With DFT-PBE, we obtain for NiO (P42/mmc) an average volume per atom of 10 Å³ per atom. Experimentally, NiO (Fm-3m) has a volume of 9.12 Å³/atom (diffraction).

Calculations on CdMn2ZnTe4 (R3m) (+1.6% uniaxial strain along [11-20], other dimensions held) with DFT-PBE yield an orientationally averaged effective hole mass (harmonic average) of 0.166 m_0, a largest local spin magnetic moment μ_spin of 4.305 μB, a strain energy Es of 1.469 meV/atom and a uniaxial stress (+ tensile, − compressive) of 0.932 GPa.

With DFT-PBE, we obtain for a free-standing 2D crystal of Hf2 S3 Se3 Ti1 an electron affinity χ of 5.3 eV.

Calculations on ScAl5N6 (R3) (+3% biaxial strain in the (11-20) plane, other dimensions held) with DFT (LDA) yield a strain energy Es of 24.37 meV/atom and an average in-plane stress (tensile positive) of 11.65 GPa.

Calculations on Co3 Pd1 (P-3m1) (uniaxial [0001] strain of -3%) with PET-OMat-S (machine-learned potential) yield an average volume per atom of 12 Å³ per atom.

Calculations on Au1 Bi2 Pd1 Sn6 (P2) with rev-vdW-DF2 (remark: doubtful) yield a density of states N(E) averaged over approximately EF ± 0.2 eV of 0.376 states/eV per atom.

With optB88-vdW, we obtain for Ni1 Pt1 Si1 (I-4m2) a density of states N(E) averaged over approximately EF ± 0.2 eV of 0.500 states/eV per atom and an average Fermi velocity of 5.827 10⁵ m/s.

With DFT (LDA), we obtain for O5 V2 (C2/c) (lattice fixed to that of Nb2O5) a calculated direct gap Eg,dir of 2.003 eV. Measurements on unstrained O5 V2 (Pmmn) find a smallest direct gap of 2.3 eV (powder, diffuse reflectance).

Calculations on Al1 Cd1 In1 O4 (Imma) with DFT-PBE (remark: doubtful) yield an orientationally averaged effective hole mass (harmonic average) of 1.419 m_0.

Calculations on Cd1 Ge1 H2 O4 (Pm) (-3% isotropic strain within the (001) plane) with DFT-r2SCAN yield an orientationally averaged effective hole mass (harmonic average) of 1.528 m_0.

With PBE+D3(BJ), we obtain for ordered W0.25Mo0.75S2 (Pmm2) (+3% isotropic strain within the (010) plane) a longest W–X distance (X = first-shell neighbor) of 2.425 angstrom and a perpendicular strain ε⊥ along the (010) normal of -0.963 %.

Calculations on Al3 As1 P2 (P-3m1) (+1% isotropic strain within the (0001) plane) with DFT-r2SCAN yield an average volume per atom of 17 Å³ per atom.

Calculations on CrB-type NiB with PET-OMat-S (machine-learned potential) yield an average volume per atom of 8 Å³ per atom. Measurements on it find a volume of 8.02 Å³/atom (diffraction).

With DFT-PBE, we obtain for Cd2HgS3 (Imm2) a calculated direct gap Eg,dir of 0.576 eV.

With DFT-PBE, we obtain for L12-ordered Fe3Pt an average volume per atom of 13 Å³ per atom. In the lab, it shows a volume of 14.49 Å³/atom (diffraction).

Calculations on Zr2Mn12As7 (P-6) with DFT-PBE yield an average volume per atom of 14 Å³ per atom.